Calculated properties

Sb4Se4TeS (space group P2/m)
functional: r2SCAN+D3(BJ)
formation energy: -0.2 eV/atom

Zr3Nb3N4 (space group R32), on the lattice of Zr3Mo3N4
functional: DFT-r2SCAN
resistivity at 300 K: 98 μΩ cm

AuMgLiSe2 (space group Pccm)
functional: DFT-PBEsol
transverse speed of sound in a polycrystal: 1.398 km/s
elastic Debye temperature: 167.5 K

CsCl-type MgRh
functional: SCAN
mean Fermi velocity: 7.111 10⁵ m/s

SnAgP (space group R3m)
functional: DFT-r2SCAN
remark: doubtful
hole mass (harmonic mean over directions): 0.309 m_e

CuNiZrSi2 (space group I-4m2), +1.2% strain applied along the [100] axis
functional: SevenNet-l3i5 (machine-learned potential)
energy relative to the unstrained cell: 0.738 meV/atom
uniaxial stress, positive in tension: 1.424 GPa

AgCa3 (space group P-6m2)
functional: DFT-r2SCAN
formation energy: -0.1 eV/atom

CuAu-ordered AlCuSe2
functional: r2SCAN+rVV10
remark: doubtful
lowest optical phonon at the zone centre (negative if imaginary): 49.71 cm⁻¹

P (space group R-3m), at 2 GPa
functional: HSE06+D3
calculated band gap: 2.4 eV
experiment: P (black phosphorus, Cmce) at ambient pressure: band gap = 0.34 eV (single crystal, literature experiment)

ε-Fe3N
functional: DFT-r2SCAN
density of states within about 0.2 eV of the Fermi level: 0.596 states/eV per atom
spin polarisation near the Fermi level: -25.92 %
largest spin moment on one atom: 2.454 μB
experiment: ordered moment = 2 μB (powder, for Fe, SQUID magnetometry)

Sr4La (space group R-3m)
functional: r2SCAN+SOC
formation energy: 0.1 eV/atom

Ti4C3N (space group Cmmm)
functional: DFT-HSE06
density of states within about 0.2 eV of the Fermi level: 0.161 states/eV per atom

Cu2RbCs3P2 (space group Pm)
functional: DFT (LDA)
remark: doubtful: it includes the strain energy of another functional's geometry
formation energy: -0.3 eV/atom

LaScS2 (space group R3m), on the lattice of LaYS2
functional: DFT-r2SCAN
remark: doubtful
resistivity from phonons at 300 K (in the basal plane): 43.26 μΩ cm
resistivity from phonons at 300 K (along c): 97.62 μΩ cm
electron-phonon coupling constant λ: 0.180
electrons' mean free path at 300 K: 8.961 nm

KTl2TaSe4 (space group I-42m)
functional: DFT-PBEsol
elastic constant C33: 32.94 GPa
elastic constant C44: 1.93 GPa
Poisson's ratio (Hill average): 0.382

SnAuPd4 (space group C2/m), -0.75% strain applied along the [001] axis
functional: HSEsol
density of states within about 0.2 eV of the Fermi level: 0.295 states/eV per atom
energy relative to the unstrained cell: 0.252 meV/atom
uniaxial stress, positive in tension: -0.812 GPa

Hg4STe3 (space group R3m)
functional: DFT (LDA)
volume: 32 Å³/atom

Tl2Li2STe3 (space group C2), (001) biaxial strain, ε = -1%
functional: DFT-r2SCAN
volume: 31 Å³/atom

Pd3CuAg2O6 (space group P2/m), on the lattice of Pd3Ag2AuO6
functional: DFT-r2SCAN
density of states within about 0.4 eV of the Fermi level: 0.432 states/eV per atom

Al2Mo3TaTi4 (space group P4mm)
functional: DFT-r2SCAN
resistivity at 300 K: 42 μΩ cm

Zn2AuLaGe (space group Imm2)
functional: DFT-HSE06
density of states within about 0.2 eV of the Fermi level: 0.298 states/eV per atom

ScAlGe2O7 (space group C2)
functional: DFT-PBEsol
formation energy: -2.4 eV/atom

TiF4 (space group Fdd2)
functional: DFT-PBEsol
static dielectric constant: 12

LiYAg2P2 (space group P-3m1)
functional: DFT-HSE06
volume: 18 Å³/atom